Simulation summary

RbK2NaBr4 (space group P2/m), on the lattice of RbK2NaI4; DFT (PBEsol) (remark: without LO-TO splitting); highest phonon wavenumber at q = 0 (without LO–TO splitting) 113 cm-1
Al$_{3}$InZn (space group Cm, monoclinic); DFT (r2SCAN); volume per atom 19 A^3/atom
BaAg2Sn2 (space group I4/mmm), +1.5% biaxial strain in the (100) plane, other dimensions held; PET-OMAD-S (machine-learned potential) (remark: without LO-TO splitting); highest phonon wavenumber at q = 0 (without LO–TO splitting) 145 cm-1
Cs$_{3}$BS$_{3}$ (space group P6$_{3}$/m, hexagonal); DFT (r2SCAN); electron band mass 0.68 m₀
NbGeAs (space group I4mm); PET-OMat-S (machine-learned potential); E$_{f}$ -0.4 eV atom⁻¹
BiInO$_{4}$ (space group P2/c, monoclinic); DFT (PBEsol); E$_{f}$ -1.2 eV atom⁻¹
L12 TiIr3 (space group Pm-3m), at 20 GPa; DFT-LDA; near-Fermi-level density of states (DOS, window half-width ≈ 0.2 eV) 0.599 states/eV per atom; average electron speed at the Fermi level 5.411 10⁵ m/s
Sn2TiS6 (space group C2/m); rVV10; G$_{H}$ 19.91 GPa; Young's modulus (Voigt–Reuss–Hill average) 50.56 GPa; Poisson's ratio (Hill) 0.270
Al$_{3}$N$_{2}$As (space group P3m1, trigonal); DFT (PBEsol); volume per atom 14 A^3/atom
Cu$_{3}$SbSe$_{4}$ (space group I$\bar{4}$2m, tetragonal); DFT (r2SCAN); frequency of the lowest Γ-point optical mode (negative values denote imaginary frequencies) 60.25 cm-1
Cd2LaS3 (space group P-3m1); DFT (PBEsol); E$_{f}$ -1.0 eV atom⁻¹
InCuSi$_{2}$O$_{6}$ (space group R32, rhombohedral); HISS (remark: doubtful); calculated energy gap 2.6 eV
TaNi6Sn (space group P4/mmm), on the lattice of TaPt6Sn; DFT (r2SCAN); frequency of the lowest Γ-point optical mode (negative values denote imaginary frequencies) -53.83 cm-1
Nb$_{2}$HfS$_{6}$ (space group P$\bar{3}$1m, trigonal); HSE03+SOC; calculated energy gap 0.0 eV
full-Heusler AlCo$_{2}$Mn; DFT (r2SCAN); mass per unit volume 7.314 g/cm3; average nearest-neighbor distance ⟨d$_{NN}$⟩ 2.451 angstrom; a 5.661 angstrom; mean distance d$_{avg}$ of the 8 nearest atoms from the Co site 2.451 angstrom [experimental value: a = 5.755 Å]
Ga$_{7}$NSb$_{6}$ (space group I$\bar{4}$m2, tetragonal); DFT (PBEsol); E$_{f}$ 0.0 eV atom⁻¹
PbPdF$_{6}$ (space group R$\bar{3}$, rhombohedral), biaxial ε$_{∥}$ = +2%, (0001) plane; PET-MAD-S 1.6+D3(BJ) (machine-learned potential); frequency of the lowest Γ-point optical mode (negative values denote imaginary frequencies) 84.29 cm-1
PbMgSSe (space group P-4m2), on the lattice of CdMgSSe; HISS+SOC; calculated direct gap E$_{g}$,dir 0.424 eV
zinc-blende cobalt mononitride, under 12 GPa pressure; MACE-MPA-0 (machine-learned potential); volume per atom 9 A^3/atom
Li$_{2}$KAs (space group Pmmn, orthorhombic); DFT (r2SCAN); calculated direct gap E$_{g}$,dir 1.220 eV
AgZr (space group P-3m1); PET-OMat-S (machine-learned potential); volume per atom 21 A^3/atom [experimental value: AgZr (P4/nmm): volume = 19.85 Å³/atom (diffraction)]
CdHgMgS$_{3}$ (space group Imm2, orthorhombic); DFT (PBEsol); transverse wave speed c$_{T}$ in a polycrystalline solid 1.850 km s⁻¹; θ$_{D}$^el 214.8 K
SnGe2Si5 (space group P-42m), +1% uniaxial strain along [001]; GFN1-xTB (tight binding); E(ε) − E(0) 0.532 meV/atom; uniaxial stress (+ tensile, − compressive) 0.717 GPa
Mn$_{2}$CaP$_{2}$ (space group I4/mmm, tetragonal); PBEsol+DMFT; maximum long-time d-shell magnetic moment in the paramagnetic phase 0.982 Bohr magnetons; largest instantaneous d-shell moment m$_{inst}$ 2.105 Bohr magnetons; quasiparticle mass enhancement factor m*/m$_{b}$ 2.316